Computed values

Task: estimate the r2SCAN+D3(BJ)-ATM result for C2H2N2S2 [Pbca, no. 61] (at 4.5 GPa).
Answer: volume 11.5 Å³/atom
Experiment gives C2H2N2S2 (Pbca) at ambient pressure a volume of 14.53 Å³/atom (296 K, diffraction).

Task: estimate the DFT-r2SCAN result for intermetallic CoAgAl2 [Fm-3m, no. 225] (at 7.5 GPa).
Answer: volume 13.0 Å³/atom

Q: What does PET-OMat-S+D3(BJ) (machine-learned potential) give for Ag3AsS4 [Pmn2_1, no. 31] (at 2 GPa)?
A: The volume is 20.8 Å³/atom.
When Ag3AsS4 (Pmn21) at ambient pressure is measured, the volume is 22.33 Å³/atom (diffraction).

Q: What does DFT-PBEsol give for the magnesium zinc mercury telluride Mg2ZnHgTe4 [Aem2, no. 39]?
A: The volume is 32.2 Å³/atom.

Q: What does PET-OMAD-S (machine-learned potential) give for the bismuth fluoride BiF3 [P6_3/mmc, no. 194] (at 2.5 GPa)?
A: The volume is 12.6 Å³/atom.
In the lab, BiF3 (Fm-3m) at ambient pressure shows a volume of 12.10 Å³/atom (295 K, diffraction).

Q: What does PET-OMat-S (machine-learned potential) give for the sodium yttrium indium chloride NaYIn2Cl6 [R3, no. 146]?
A: The volume is 31.0 Å³/atom.

Q: What does PET-MAD-S 1.6 (machine-learned potential) give for the lead tin mercury telluride PbSn2HgTe4 [Cmmm, no. 65]?
A: The volume is 32.1 Å³/atom.

Q: What does DFT-r2SCAN give for As3B5PSb [R3m, no. 160] (+2% biaxial strain in the (10-10) plane)?
A: The volume is 14.7 Å³/atom.

Q: What does HSE06+D3 give for Br5ClTi2 [Amm2, no. 38]?
A: The volume is 29.3 Å³/atom.

Task: estimate the HSE06+D3(BJ) result for the titanium sulfide TiS2 [P4_2/nmc, no. 137].
Answer: volume 22.7 Å³/atom
Experimentally, TiS2 (C2/m) has a volume of 39.12 Å³/atom (diffraction).

Q: What does rev-vdW-DF2 give for the niobium molybdenum telluride Nb2MoTe6 [C2/m, no. 12]?
A: The volume is 26.5 Å³/atom.

Q: What does PET-OMat-S (machine-learned potential) give for the uranium platinum germanide UPtGe [P-62m, no. 189]?
A: The volume is 19.9 Å³/atom.
As measured, UPtGe (Imm2) has a volume of 19.36 Å³/atom (diffraction).

Q: What does PET-OMat-S (machine-learned potential) give for intermetallic V6Ru7 [R-3m, no. 166] (+1.5% uniaxial strain along [0001])?
A: The volume is 13.7 Å³/atom.

Q: What does DFT-r2SCAN give for intermetallic La2Pd4Pt2Al [C2/m, no. 12] (+2.4% uniaxial strain along [001])?
A: The volume is 19.2 Å³/atom.

Task: estimate the DFT-r2SCAN result for intermetallic Sc4Ru3Pd [P4/mmm, no. 123].
Answer: volume 16.7 Å³/atom

Q: What does DFT-PBEsol give for Br2O4Pb2SnTe [Amm2, no. 38] (-1.2% biaxial strain in the (100) plane)?
A: The volume is 19.2 Å³/atom.

Task: estimate the DFT-r2SCAN result for the manganese titanium chloride MnTiCl6 [R-3, no. 148].
Answer: volume 22.6 Å³/atom

Q: What does DFT-PBEsol give for intermetallic Ag7Au2Sn3 [P3m1, no. 156]?
A: The volume is 18.8 Å³/atom.

Q: What does DFT-PBEsol give for BaSr3Pt4Te4 [C2/m] (+0.5% uniaxial strain along [010])?
A: The volume is 26.4 Å³/atom.

Task: estimate the DFT-HSE06 result for AsC2InTa4 [P-6m2, no. 187].
Answer: volume 14.8 Å³/atom

Task: estimate the PET-MAD-S 1.6 (machine-learned potential) result for the cadmium antimonide CdSb2 [I4_122, no. 98].
Answer: volume 32.1 Å³/atom

Q: What does rVV10 give for C4Cl3CoO4Sn [R3, no. 146]?
A: The volume is 19.7 Å³/atom.

Task: estimate the PET-OMat-S (machine-learned potential) result for MnPd8 [I4/mmm] (-1.5% biaxial strain in the (110) plane).
Answer: volume 15.0 Å³/atom

Task: estimate the DFT-PBEsol result for the strontium yttrium fluoride SrYF5 [P4/mmm, no. 123].
Answer: volume 12.8 Å³/atom

Q: What does rev-vdW-DF2 give for β-O [R-3m, no. 166] (at 1.5 GPa) (remark: doubtful: the pseudopotential, basis or grid may have caused an error)?
A: The volume is 15.0 Å³/atom.

Q: What does DFT-PBEsol give for the rubidium chromium telluride Rb3CrTe4 [I-43m, no. 217] (-1.5% biaxial strain in the (001) plane)?
A: The volume is 38.5 Å³/atom.

Task: estimate the vdW-DF2 result for BrOY [P4/nmm, no. 129].
Answer: volume 22.2 Å³/atom

Q: What does r2SCAN+D3(BJ) give for C2H8FN4O4P [Cc, no. 9] (-1.6% uniaxial strain along [001])?
A: The volume is 9.0 Å³/atom.
In experiments on unstrained C2H8FN4O4P (Cc), the volume is 9.40 Å³/atom (120 K, diffraction).

Q: What does DFT-PBEsol give for O3-CrLiO2 (+1.6% uniaxial strain along [0001]) (remark: not the ground state)?
A: The volume is 8.8 Å³/atom.
In the lab, unstrained CrLiO2 (R-3m) shows a volume of 8.76 Å³/atom (diffraction).

Task: estimate the r2SCAN+D3(BJ)-ATM result for intermetallic ZrTaRu2 [P4/mmm, no. 123] (+1.2% uniaxial strain along [100]).
Answer: volume 16.5 Å³/atom

Q: What does HISS give for intermetallic Cu2AgIn4 [R-3m, no. 166]?
A: The volume is 21.0 Å³/atom.

Q: What does rev-vdW-DF2 give for the hafnium zirconium titanium selenide HfZrTiSe6 [Cm, no. 8] (+1% uniaxial strain along [100])?
A: The volume is 23.9 Å³/atom.